With r2SCAN+D3(BJ), we obtain for 2H-tungsten(IV) sulfide a cell volume per atom of 18.0 Å3/atom. In experiments on it, the volume is 17.68 Å³/atom (diffraction).

With PET-OMat-S (machine-learned potential), we obtain for Ba2SrW2O9 (R-3m) a cell volume per atom of 14.5 Å3/atom.

With mBEEF, we obtain for cubic CuCo₂Nb (Fm3̄m) a cell volume per atom of 12.0 Å3/atom.

Calculations on rhombohedral stannic sulfide (R3̄m) (under uniaxial strain of +4.5% in the [11̄00] direction) with optB88-vdW yield a cell volume per atom of 23.8 Å3/atom.

Calculations on beta-carborundum (ε_biax = +4.5% in the (111) plane) with GGA-PBEsol yield a cell volume per atom of 11.2 Å3/atom. Measurements on unstrained SiC (F-43m) find a volume of 10.35 Å³/atom (diffraction).

Calculations on monoclinic Pt₂RbKCs₂C₄ (Cm) (ε_biax = -3% in the (010) plane) with GGA-PBEsol yield a cell volume per atom of 25.6 Å3/atom.

With GGA-PBEsol, we obtain for tetragonal Al₄CuIr (P4/mcc) a cell volume per atom of 15.4 Å3/atom.

Calculations on KIrO2 (P63/mmc) with r²SCAN (remark: doubtful: two programs disagree under PBEsol) yield a cell volume per atom of 13.0 Å3/atom.

With HISS, we obtain for PtPdNi4 (F-43m) a cell volume per atom of 12.3 Å3/atom.

With MACE-MPA-0 (machine-learned potential), we obtain for monoclinic ZrCu₂Te₃ (C2/m) (under an applied pressure of 2 GPa) a cell volume per atom of 24.3 Å3/atom.

Calculations on hexagonal MoZnN₂ (P6₃/mmc) with PET-MAD-S 1.6 (machine-learned potential) yield a cell volume per atom of 9.7 Å3/atom.

With MS2, we obtain for GeSi3 (Cmcm) a cell volume per atom of 20.7 Å3/atom.

Calculations on orthorhombic Al₃GaN₄ (Pmn2₁) with GGA-PBEsol yield a cell volume per atom of 10.7 Å3/atom.

Calculations on tetragonal Au₃RhHf₂ (P4mm) with MACE-MPA-0 (machine-learned potential) yield a cell volume per atom of 18.1 Å3/atom.

Calculations on AlB3N4 (P-43m) (-3% uniaxial strain along [111]) with r²SCAN yield a cell volume per atom of 6.8 Å3/atom.

Calculations on trigonal WAl₂O₆ (P3̄1m) with HSE12+SOC yield a cell volume per atom of 9.2 Å3/atom.

Calculations on orthorhombic Cu₅Ge (Cmmm) with r2SCAN+D3(BJ)-ATM yield a cell volume per atom of 11.9 Å3/atom.

Calculations on weberite-type TaLa₃O₇ (under uniaxial strain of -0.5% in the [100] direction) with GGA-PBEsol yield a cell volume per atom of 14.7 Å3/atom.

With optB88-vdW, we obtain for CdGa2SiO6 (R3) a cell volume per atom of 10.4 Å3/atom.

Calculations on Pb3Ge7 (R3m) with HSE yield a cell volume per atom of 27.7 Å3/atom.

With r²SCAN, we obtain for orthorhombic SnSiGe₂ (Pmm2) (under uniaxial strain of -0.8% in the [100] direction) a cell volume per atom of 24.8 Å3/atom.

With MACE-MPA-0 (machine-learned potential), we obtain for cubic BiAlBa₂O₆ (Fm3̄m) a cell volume per atom of 14.1 Å3/atom.

With SevenNet-0 (machine-learned potential), we obtain for MgMn4Se2Te3 (I-4m2) a cell volume per atom of 29.9 Å3/atom.

Calculations on orthorhombic SnPbCdSe₂Te (Imm2) with PET-OMat-S (machine-learned potential) yield a cell volume per atom of 29.0 Å3/atom.

With DFT-LDA, we obtain for monoclinic Pb₂CuAs₃ (Cc) a cell volume per atom of 26.8 Å3/atom.

Calculations on trigonal Al₃GaP₃Sb (P3m1) with PBE0 yield a cell volume per atom of 22.5 Å3/atom.

Calculations on tetragonal PbSn₄Te₅ (I4) with GGA-PBEsol yield a cell volume per atom of 31.5 Å3/atom.

With HSE, we obtain for YAg2Zn2 (I4/mmm) (-2.4% biaxial strain in the (110) plane) a cell volume per atom of 19.2 Å3/atom.

Calculations on rhombohedral SnCoLa₂ (R3m) (ε_biax = -0.8% in the (112̄0) plane) with DFT-LDA yield a cell volume per atom of 24.1 Å3/atom.

With PET-MAD-S 1.6 (machine-learned potential), we obtain for IrGe (P213) a cell volume per atom of 14.7 Å3/atom. In the lab, IrGe (Pnma) shows a volume of 15.37 Å³/atom (diffraction).

Calculations on cubic Mg₆NPSb₂ (Fm3̄m) with SevenNet-l3i5 (machine-learned potential) yield a cell volume per atom of 19.8 Å3/atom.

With HSE06+D3(BJ), we obtain for trigonal SnTiS₂Te₂ (P3m1) a cell volume per atom of 23.4 Å3/atom.